PET-OMat-S (machine-learned potential) run on CaF2I2Mn (R-3m) finished: volume = 34.5 Å^3/atom
DFT-r2SCAN run on HfV2N3 (P-3m1), on the lattice of HfZr2N3 finished: theoretical band-gap energy = 0.00 eV
SevenNet-l3i5 (machine-learned potential) run on CdCuO8W2 (P2) finished: lowest Γ-point phonon frequency excluding acoustic modes (imaginary reported as negative) = 65.40 1/cm
DFT-PBEsol run on CN2Zr3 (P-3m1) finished: volume = 12.1 Å^3/atom
MACE-MPA-0 (machine-learned potential) run on Ag3Mg2Zn (R-3m) finished: volume = 18.9 Å^3/atom
DFT-PBEsol run on trinickel tetrasulfide (Fd-3m) finished: E_form = -0.48 eV atom⁻¹; vs measured: formation enthalpy -301.2 kJ/mol (298 K)
GFN1-xTB (tight binding) run on anatase TiO2 (I41/amd), +1.2% uniaxial strain along [001] finished: strain energy = 0.337 meV/atom, uniaxial tensile stress (negative in compression) = 0.909 GPa
DFT (LDA) run on Al2MgO6Sn (R32), at 4 gigapascals finished: orientationally averaged effective hole mass (harmonic average) = 0.705 m₀
DFT-r2SCAN run on Ba4InNbO8 (C2/m), (100)-plane biaxial strain: +2% (remark: doubtful) finished: electron effective mass = 1.97 m₀
DFT-PBE run on ZrWB4 (P-6m2), +3.6% shear strain between [1-100] and [0001] finished: DOS within ~0.4 eV of EF = 0.192 states/eV per atom, strain energy = 7.893 meV/atom, τ = 6.796 GPa
DFT-r2SCAN run on ordered WS0.25Se1.75 (P3m1) (remark: doubtful: it includes the strain energy of another functional's geometry) finished: E_form = -0.62 eV atom⁻¹
DFT-PBEsol run on ordered Mg0.625Cd0.375S (P222), under uniaxial strain of -1% in the [100] direction finished: volume = 23.3 Å^3/atom
DFT-PBE run on BaNa2S2 (P-3m1) finished: electron effective mass = 0.29 m₀
SCAN run on C15 Ir2Sr finished: DOS within ~0.2 eV of EF = 1.070 states/eV per atom
GW (G0W0 from PBEsol) run on Zr2HfTiO8 (P1) finished: theoretical Eg^dir = 4.779 eV
revTPSS run on Ge2InSbSe5 (R3m) finished: theoretical band-gap energy = 0.00 eV
DFT-PBE run on ordered Ga1.5Al0.5O3 (Cm), under uniaxial strain of -1.5% in the [001] direction finished: strain energy = 1.787 meV/atom, uniaxial tensile stress (negative in compression) = -3.478 GPa
DFT-PBEsol run on K2NiO2 (I4/mmm), (001)-plane biaxial strain: -3.6% (remark: without LO-TO splitting) finished: maximum zone-center phonon frequency (no LO-TO splitting) = 825 1/cm
rSCAN run on tetrairon nitride (Pm-3m), under uniaxial strain of +0.5% in the [001] direction finished: net spin moment = 2.17 Bohr magnetons per atom; vs measured: unstrained Fe4N (Pm-3m): saturation moment per atom 1.78 μB
HSE06@PBE run on zinc-blende ZnS finished: theoretical band-gap energy = 3.40 eV; vs measured: band gap 3.6 eV (sphalerite)
DFT-PBE run on WMoN2 (P63/mmc), -0.75% biaxial strain in the (0001) plane finished: volume = 10.1 Å^3/atom
DFT-r2SCAN run on MoSi6TiZr (P2) finished: DOS within ~0.2 eV of EF = 0.251 states/eV per atom
DFT (LDA) run on ordered CdTe0.75Se0.25 (P-43m) finished: unit-cell edge length a = 6.324 Å, theoretical density = 5.985 g/cm^3, ⟨dNN⟩ = 2.691 Å
DFT (LDA) run on alpha-tin monoxide (P4/nmm) finished: volume = 16.5 Å^3/atom; vs measured: volume 17.46 Å³/atom (diffraction)